Computed values

Within PBE, hexagonal CoZn in P6/mmm is found to have a volume of 14.5 Å³/atom.
HfZrTi4N6 in C2/m was studied in PBEsol, where its volume equals 10.1 Å³/atom.
Within PET-OMat-S (machine-learned potential), 4H-Cu is found to have a volume of 11.8 Å³/atom. Experimentally, Cu (Fm-3m) has a volume of 11.49 Å³/atom (180 K, diffraction).
C3Si5 in Amm2 was studied in PBEsol, where its volume equals 12.4 Å³/atom.
Within PET-OMat-S (machine-learned potential), orthorhombic Co2Cu3 in Immm is found to have a volume of 11.5 Å³/atom.
Within r2SCAN+D3(BJ), γ-InSe in R3m is found to have a volume of 29.6 Å³/atom.
Within PBEsol, HfReSi in P-62m is found to have a volume of 15.5 Å³/atom.
monoclinic MgPb4S4Se2Sn in Pm was studied in PBE, where its volume equals 26.3 Å³/atom.
alpha-cristobalite O2Si in P41212 was studied in PET-OMAD-S (machine-learned potential), where its volume equals 14.9 Å³/atom. Experiment gives it a volume of 14.36 Å³/atom (301 K, diffraction).
rhombohedral Pd4S5Te3 in R3 was studied in PBE, where its volume equals 20.1 Å³/atom.
hexagonal Ge3N8Sn3 in P-6 was studied in PBE, where its volume equals 14.7 Å³/atom.
Within PBEsol, monoclinic GeSi5W3 in C2 is found to have a volume of 13.6 Å³/atom.
Within PET-OMAD-S (machine-learned potential), rock-salt ZrC in Fm-3m is found to have a volume of 12.7 Å³/atom. Experiment gives it a volume of 12.98 Å³/atom (298 K, diffraction).
GeSiO4 in P-421m was studied in PBEsol, where its volume equals 8.7 Å³/atom.
Within PBE, SnGe in Fmmm is found to have a volume of 24.1 Å³/atom.
Within rev-vdW-DF2, monoclinic SSe2TeW2 in Cm is found to have a volume of 21.3 Å³/atom.